{"compound": "tetragonal strontium zirconium oxide Sr3Zr2O7", "space_group": "I4/mmm, No. 139", "method": "HSE06", "calculated minimum direct band gap [eV]": 5.03, "calculated E_gap with SO coupling [eV]": 4.75}
{"compound": "BaGa2Sb2O7", "space_group": "C2", "method": "HSE06", "calculated minimum direct band gap [eV]": 4.32}
{"compound": "monoclinic barium zinc phosphide Ba3Zn2P4", "space_group": "C2/m, No. 12", "method": "HSE06", "calculated minimum direct band gap [eV]": 0.31}
{"compound": "tetragonal AgIn2AsTe2", "space_group": "I-4m2, No. 119", "method": "HSE06", "calculated minimum direct band gap [eV]": 0.51}
{"compound": "tetragonal praseodymium vanadium oxide PrVO4", "space_group": "I41/a, No. 88", "measured": "PrVO4 (I41/amd): band gap 3.06 eV (optical absorption)", "method": "HSE06", "remark": "4f levels left out", "calculated minimum direct band gap [eV]": 4.71}
{"compound": "hexagonal Sr(SH)I", "space_group": "P63mc, No. 186", "method": "HSE06+D3", "calculated minimum direct band gap [eV]": 4.81, "density ρ [g/cc]": 3.65, "E_hull (compound itself excluded from the hull) [meV atom⁻¹]": 3}
{"compound": "monoclinic strontium calcium tin oxide SrCa3Sn4O12", "space_group": "Pm, No. 6", "method": "HSE06", "calculated minimum direct band gap [eV]": 4.10, "calculated E_gap with SO coupling [eV]": 3.98}
{"compound": "tetragonal Sr8Sb4OF2", "space_group": "I4/mmm, No. 139", "method": "HSE06", "calculated minimum direct band gap [eV]": 0.67}